Simulation summary

Q: What does GFN1-xTB (tight binding) give for MgBe3Te4 (space group P-43m)?
A: The cell volume per atom is 22.6 Å³ per atom.

Task: estimate the GGA-PBEsol result for D022 Ni3V (space group I4/mmm) (sheared by +1.12% between the [100] and [001] axes).
Answer: density of electronic states g(E) within roughly 0.2 eV on either side of the Fermi level 0.661 states/eV per atom, mean Fermi velocity ⟨v_F⟩ 2.734 10⁵ m/s, total energy per atom referenced to zero strain 0.657 meV per atom and τ_shear 1.742 GPa

Task: estimate the LDA result for CrHf4 (space group I4/m) (remark: doubtful: it includes the strain energy of another functional's geometry).
Answer: ΔH_f 0.08 eV atom⁻¹

Q: What does HSE06 give for Cd4STe3 (space group P3m1)?
A: The theoretical E_g (direct) is 1.110 eV.

Task: estimate the HSE06 result for Al5AgTi (space group P4/mmm).
Answer: density of electronic states g(E) within roughly 0.2 eV on either side of the Fermi level 0.315 states/eV per atom

Task: estimate the PBEsol+DMFT result for Zn2AgRu (space group Fm-3m).
Answer: largest lasting magnetic moment of any d shell in the paramagnetic regime 0.114 Bohr magnetons, largest instantaneous d-electron local moment 1.331 Bohr magnetons and quasiparticle mass enhancement 1.192

Task: estimate the PET-OMat-S+D3(BJ) (machine-learned potential) result for BaSe3 (space group C2/m).
Answer: bulk modulus 40 GPa

Task: estimate the BEEF-vdW result for CuAu-type InCuS2 (+3% equibiaxial strain in (110), other strain components zero) (remark: without LO-TO splitting).
Answer: ω_max(Γ) 256 cm-1
As measured, unstrained InCuS2 (I-42d) has a highest zone-centre phonon of 328 cm⁻¹ (infrared spectroscopy).

Q: What does r²SCAN+D3(BJ)-ATM give for BiAlMg2O6 (space group R3)?
A: The conduction-band effective mass is 0.45 m_0.

Task: estimate the GGA-PBEsol result for PbGe4S2Se3 (space group R3m).
Answer: ΔH_f -0.30 eV atom⁻¹

Q: What does r²SCAN+rVV10 give for Sn2O3 (space group R-3)?
A: The unit-cell parameter a is 5.314 angstrom, the cell length c is 20.60 angstrom, the crystal density is 5.644 g/cm3, the mean NN distance is 2.079 angstrom, the shortest Sn–neighbor distance in the first coordination shell is 2.063 angstrom and the first-shell Sn bond distance (max.) is 2.143 angstrom.

Q: What does HISS give for TiO2-II (sheared by +3.6% between the [001] and [100] axes)?
A: The theoretical E_g (direct) is 5.003 eV.
Experimentally, unstrained TiO2 (anatase, I41/amd) has a smallest direct gap of 3.5 eV.

Task: estimate the HSE12s result for zinc-blende BeS (space group F-43m) (+2% uniaxial strain along [110], other dimensions held).
Answer: theoretical E_gap 4.04 eV
Experimentally, unstrained BeS (F-43m) has a band gap of 5.5 eV.

Q: What does BLYP give for In (space group I4/mmm) (remark: doubtful)?
A: The cell volume per atom is 31.8 Å³ per atom.
In experiments on In (I4/mmm), the volume is 26.02 Å³/atom (diffraction).

Task: estimate the r²SCAN+SOC result for Pb2GeSn (space group R-3m).
Answer: ΔH_f 0.17 eV atom⁻¹

Q: What does GAM give for InCoIrSc (space group F-43m)?
A: The C44 is 104.8 GPa, the VRH Poisson's ratio is 0.262, the isotropic aggregate V_P is 4.811 km/s, the transverse acoustic velocity v_T in polycrystalline form is 2.732 km/s and the Debye temperature from elastic wave velocities is 356.7 K.